{"compound": "NiS6F2", "space_group": "P-1", "method": "LDA", "average volume per atom [A^3/atom]": 16.3}
{"compound": "Ca2Ag3Ga4Al intermetallic", "space_group": "P-4m2", "system": "neutral silver vacancy (V_Ag) (5-fold site), 30-site supercell", "method": "GGA-PBEsol", "N(E) within ~0.4 eV of EF [states/eV per atom]": 0.443}
{"compound": "Hf2TiNi2 intermetallic", "space_group": "Immm", "system": "(001) slab, 8.4 Å thick layer", "method": "HSE", "N(E) within ~0.2 eV of EF [states/eV per atom]": 0.943}
{"compound": "La2Ir4GeAs3", "space_group": "P-4m2", "system": "neutral As interstitial, 30-atom cell, from the pure elements", "method": "OFR2", "remark": "doubtful: it includes the strain energy of another functional's geometry", "formation enthalpy [eV]": 2.91}
{"compound": "MgS2 (magnesium sulfide)", "space_group": "Pa-3", "system": "(001) slab, 9.1 Å thick layer", "method": "HSE", "calculated E_gap [eV]": 3.52}
{"compound": "Fe3Ge", "space_group": "Fm-3m", "system": "Ni substituting for Fe (next to 4 Fe and 4 Ge), 1 in 24", "method": "PET-OMat-S (machine-learned potential)", "substitution energy E_sub [eV]": -0.39}
{"compound": "Sc2Cu2Bi intermetallic", "space_group": "P4/mbm", "system": "(101) slab, 5.0 Å thick layer", "method": "r²SCAN+SOC", "N(E) within ~0.2 eV of EF [states/eV per atom]": 0.877}
{"compound": "MgIrZn intermetallic", "space_group": "I4mm", "method": "PET-OMAD-S (machine-learned potential)", "bulk modulus [GPa]": 113}
{"compound": "Mg2Ir5AlB2 (magnesium iridium aluminum boride)", "space_group": "P4/mbm", "system": "iron dopant on an iridium site (Fe_Ir) (4-fold site), substituted fraction x = 1/20", "method": "GGA-PBEsol", "N(E) within ~0.4 eV of EF [states/eV per atom]": 0.357, "spin polarization near EF [%]": -10.30, "net magnetic moment of the simulation cell (spin only) [Bohr magnetons]": 1.1, "maximum spin magnetic moment on a single atom [Bohr magnetons]": 1.137}
{"compound": "Co2FeAl intermetallic", "space_group": "Fm-3m", "system": "antimony dopant on an iron site (Sb_Fe), substituted fraction x = 1/8", "method": "r²SCAN", "lattice parameter a [Å]": 5.702, "average nearest-neighbor distance at the 8-coordinate dopant site [Å]": 2.517, "volumetric strain based on volume per atom [%]": 2.321}
{"compound": "Cu3SbSe4", "space_group": "P-43m", "system": "bismuth dopant on a selenium site (Bi_Se), substituted fraction x = 1/16", "method": "vdW-DF3-opt1", "N(E) within ~0.4 eV of EF [states/eV per atom]": 0.447}
{"compound": "Ir5RhAl6", "space_group": "Cmmm", "method": "PBEsol+DMFT", "largest long-lived d-shell local moment in the paramagnetic state [Bohr magnetons]": 0.071, "largest instantaneous d-electron local moment [Bohr magnetons]": 1.124, "quasiparticle mass enhancement 1/Z": 1.024}
{"compound": "SrCuGe (strontium copper germanide)", "space_group": "I4_1md", "system": "(100) slab, 8.6 Å thick layer", "method": "SG4", "N(E) within ~0.2 eV of EF [states/eV per atom]": 0.565}
{"compound": "CaPtCuGa2 intermetallic", "space_group": "I-4m2", "method": "GGA-PBEsol", "remark": "without LO-TO splitting", "highest phonon wavenumber at q = 0 (without LO–TO splitting) [cm-1]": 226}
{"compound": "CoCuInSb (cobalt copper indium antimonide)", "space_group": "Pmn2_1", "method": "HSE", "average volume per atom [A^3/atom]": 16.6}
{"compound": "LaScO3 (lanthanum scandium oxide)", "space_group": "P-6m2", "system": "titanium dopant on a scandium site (Ti_Sc), substituted fraction x = 1/12", "experiment": "undoped LaScO3 (Pnma): band gap = 6.0 eV (onset of optical conductivity)", "method": "HSE", "calculated largest gap near EF [eV]": 2.727, "calculated ε(lowest unoccupied) − ε(highest occupied) [eV]": 0.000}
{"compound": "TiNiSi-type TiPtGe", "system": "(010) slab, 5.8 Å thick layer", "method": "r²SCAN", "specific surface energy [J/m²]": 2.05}
{"compound": "YSc2AlC (yttrium scandium aluminum carbide)", "space_group": "P4/mmm", "system": "neutral interstitial aluminum (Al_i), 30-site supercell", "method": "LDA", "N(E) within ~0.4 eV of EF [states/eV per atom]": 0.462}
{"compound": "NbNi intermetallic", "space_group": "P4/mmm", "system": "(110) slab, 13.4 Å thick layer", "method": "LDA", "calculated E_gap [eV]": 0.00}
{"compound": "Co4Ni3 intermetallic", "space_group": "P6_3/m", "system": "(0001) slab, 5.9 Å thick layer", "method": "HSEsol", "vacuum work function [eV]": 4.77}
{"compound": "Ca3CuIn3Si2 (calcium copper indium silicide)", "space_group": "P31m", "system": "neutral oxygen interstitial defect (O_i), 27-site supercell", "method": "r²SCAN", "greatest distance moved by any host atom [Å]": 0.211}
{"compound": "Hf2TiGeO8", "space_group": "P2/m", "system": "neutral antisite titanium on the hafnium sublattice (Ti_Hf), 24-site supercell", "method": "LDA", "calculated largest gap near EF [eV]": 1.963, "calculated ε(lowest unoccupied) − ε(highest occupied) [eV]": 1.963}
{"compound": "Mn6Co5Ga intermetallic", "space_group": "Cmmm", "system": "(010) slab, 18.1 Å thick layer", "method": "r²SCAN", "total magnetic moment per atom [μB per atom]": 2.38}
{"compound": "CsNiC2N2Cl", "space_group": "I4/mmm", "system": "copper dopant on a nickel site (Cu_Ni) (next to 4 C), substituted fraction x = 1/4", "method": "WC", "maximum spin magnetic moment on a single atom [Bohr magnetons]": 1.520}
{"compound": "Ca2CoC2N2", "space_group": "Ibam", "system": "gallium dopant on a cobalt site (Ga_Co), substituted fraction x = 1/4", "method": "r²SCAN", "N(E) within ~0.4 eV of EF [states/eV per atom]": 0.220}
{"compound": "Ti4Mo intermetallic", "space_group": "P2_1/m", "system": "(010) slab, 6.5 Å thick layer", "method": "MACE-MPA-0 (machine-learned potential)", "specific surface energy [J/m²]": 1.68}
{"compound": "PdCu2Au2 intermetallic", "space_group": "C2/m", "method": "PET-OMAD-S (machine-learned potential)", "G_VRH [GPa]": 38.30, "aggregate Young's modulus Y (VRH) [GPa]": 106.8, "highest phonon frequency at q = 0 for the cell used in the calculation [cm-1]": 190.1, "energy of mixing ΔE_mix (reference states: PdCu4 and PdAu4, both in space group I4/m) [meV atom⁻¹]": -12.69, "polycrystalline Poisson's ratio ν (Hill average)": 0.394, "longitudinal acoustic velocity (polycrystalline average) [km/s]": 3.873}
{"compound": "BaCuMnSe3 (barium copper manganese selenide)", "space_group": "Cmcm", "method": "MACE-MPA-0 (machine-learned potential)", "average volume per atom [A^3/atom]": 23.6}
{"compound": "Zr4GeC2S", "space_group": "P-6m2", "system": "(11-20) slab, 8.4 Å thick layer", "method": "r²SCAN+D3(BJ)", "N(E) within ~0.2 eV of EF [states/eV per atom]": 0.468}
{"compound": "Cs3RbAg2P2 (cesium rubidium silver phosphide)", "space_group": "Pm", "system": "neutral antisite rubidium on the silver sublattice (Rb_Ag), 32-atom supercell, elemental reference states", "method": "r²SCAN+D4+SOC", "formation enthalpy [eV]": 1.50}
{"compound": "K4AgCl5 (potassium silver chloride)", "space_group": "I4", "system": "(100) slab, 9.5 Å thick layer", "method": "PBEsol+D3", "remark": "doubtful: it includes the strain energy of another functional's geometry", "specific surface energy [J/m²]": 0.35}
{"compound": "moissanite-6H (SiC)", "system": "oxygen dopant on a carbon site (O_C) (site 3 of 3), substituted fraction x = 1/24", "method": "r²SCAN", "remark": "doubtful: the cell, or its vacuum, may be too small for this result", "substitution energy E_sub [eV]": -0.29}